First-principles data

When PdF3 in R-3c, no. 167 (+2.4% biaxial strain in the (10-10) plane) is calculated with r2SCAN meta-GGA, the volume is 13.3 Å³/atom. Measurements on unstrained PdF3 (R-3c) find a volume of 12.78 Å³/atom (diffraction).

We ran HSE06 hybrid DFT on CdCr2GeO6 in R3, no. 146 and found that its formation energy from the elements is -1.86 eV atom⁻¹.

When Zr2TiS4Se2 in Cm, no. 8 is calculated with r2SCAN+D3(BJ), the lattice parameter a is 18.85 Å, the unit-cell edge length b is 3.631 Å, the unit cell dimension c is 5.908 Å, the D_calc is 4.242 g/cm3, the mean NN distance is 2.516 Å and the conventional-cell β is 90.24 °.

When Pd9Ni2Au in P4/mmm is calculated with PET-OMat-S (machine-learned potential), the single-crystal elastic constant C44 is 72.69 GPa, the Voigt-Reuss-Hill Poisson ratio ν_VRH is 0.371, the polycrystalline P-wave velocity is 4.287 km s⁻¹, the shear sound speed (polycrystalline) is 1.943 km s⁻¹ and the ΘD (elastic) is 265.3 K.

When CoCu5Al in I4mm, no. 107 is calculated with DFT (PBEsol), the volume is 11.7 Å³/atom.

We ran MS2 on ordered Ga0.6Al0.4As in I-4m2, no. 119 (+2% biaxial strain in the (001) plane) and found that its calculated band gap is 1.15 eV. When Ga0.6Al0.4As (alloy, F-43m) is measured, the band gap is 1.92 eV (film, 296 K, band-edge photoluminescence peak energy, composition by AES).

When C7H6IN3O4S2 in P1, no. 1 is calculated with rVV10, the Voigt–Reuss–Hill shear modulus is 9.55 GPa, the modulus of elasticity (Hill average) is 24.83 GPa and the Voigt-Reuss-Hill Poisson ratio ν_VRH is 0.300.

We ran B3LYP on Ga6P4SbAs in C222 (on the lattice of In6P4SbAs) and found that its calculated band gap is 0.42 eV.

We ran PET-MAD-S 1.6 (machine-learned potential) on In5AsSb4 in R-3m (at 6 GPa) and found that its volume is 24.7 Å³/atom.

When CuZn2GaTe4 in I-42m is calculated with r2SCAN meta-GGA, the formation energy from the elements is -0.46 eV atom⁻¹.

When ScMnCl5 in C2/c (spins up-up-down-down) is calculated with DFT (PBEsol), the highest spin moment of any atom is 4.080 Bohr magnetons and the ΔE vs. the calculation with initially parallel spins is -2.552 meV per Mn atom.

When Ba2YNbO6 in Fm-3m (+1% uniaxial strain along [111], other dimensions held) is calculated with HSE06@PBE, the calculated smallest valence-to-conduction band gap at the same k-point is 4.868 eV. When unstrained Ba2YNbO6 (Fm-3m) is measured, the band gap is 3.8 eV (powder, diffuse reflectance).

We ran r2SCAN meta-GGA on calcite-type FeBO3 in R-3c (+2% uniaxial strain along [0001], other dimensions held) and found that its direction-averaged hole mass mh (harmonic mean) is 1.040 m_0, its highest spin moment of any atom is 4.115 Bohr magnetons, its E(ε) − E(0) is 2.351 meV per atom and its uniaxial stress (+ tensile, − compressive) is 4.781 GPa. Measurements on unstrained FeBO3 (R-3c) find an ordered moment of 4.7 μB (for Fe, 77 K).

We ran r2SCAN meta-GGA on Ba4Co in Pm-3m, no. 221 and found that its DOS near EF (about ±0.2 eV) is 1.357 states/eV per atom, its Voigt–Reuss–Hill shear modulus is 7.74 GPa, its modulus of elasticity (Hill average) is 18.66 GPa, its single-crystal elastic constant C11 is 18.58 GPa, its single-crystal elastic constant C12 is 6.58 GPa and its single-crystal elastic constant C44 is 9.17 GPa.

We ran r2SCAN+D3(BJ) on TaW3S5Se3 in Cm, no. 8 (+2% biaxial strain in the (100) plane) and found that its DOS near EF (about ±0.4 eV) is 0.225 states/eV per atom, its E(ε) − E(0) is 12.21 meV per atom and its avg. in-plane stress (+ = tension) is 5.048 GPa.

We ran mBJ on Ga4Al3As7 in P1, no. 1 and found that its direction-averaged hole mass mh (harmonic mean) is 0.238 m_0.

We ran SevenNet-0 (machine-learned potential) on MgGeF6 in P-31c, no. 163 and found that its lowest Γ-point phonon frequency excluding acoustic modes (imaginary reported as negative) is 99.09 cm-1.

When C10H12P2O4 in P-1, no. 2 is calculated with HISS+SOC, the calculated band gap is 5.20 eV.

When Co3IrGe4 in C2/m, no. 12 is calculated with SevenNet-0 (machine-learned potential), the bulk modulus B is 118 GPa.

We ran SevenNet-l3i5 (machine-learned potential) on CaPdBN in P4/nmm, no. 129 and found that its lowest Γ-point phonon frequency excluding acoustic modes (imaginary reported as negative) is 83.73 cm-1.

When FePtAs6 in C2/m, no. 12 is calculated with PET-OMat-S (machine-learned potential), the lowest Γ-point phonon frequency excluding acoustic modes (imaginary reported as negative) is 104.6 cm-1.

We ran DFT-LDA on C22H24S2 in P-1, no. 2 and found that its calculated band gap is 2.77 eV.

We ran DFT (PBEsol) on CsNaZnS2 in C2/c, no. 15 (+1.5% uniaxial strain along [100]) and found that its electron effective mass m* is 0.25 m_0.

We ran HLE17 on RbF5 in I41/amd and found that its electron effective mass m* is 0.56 m_0.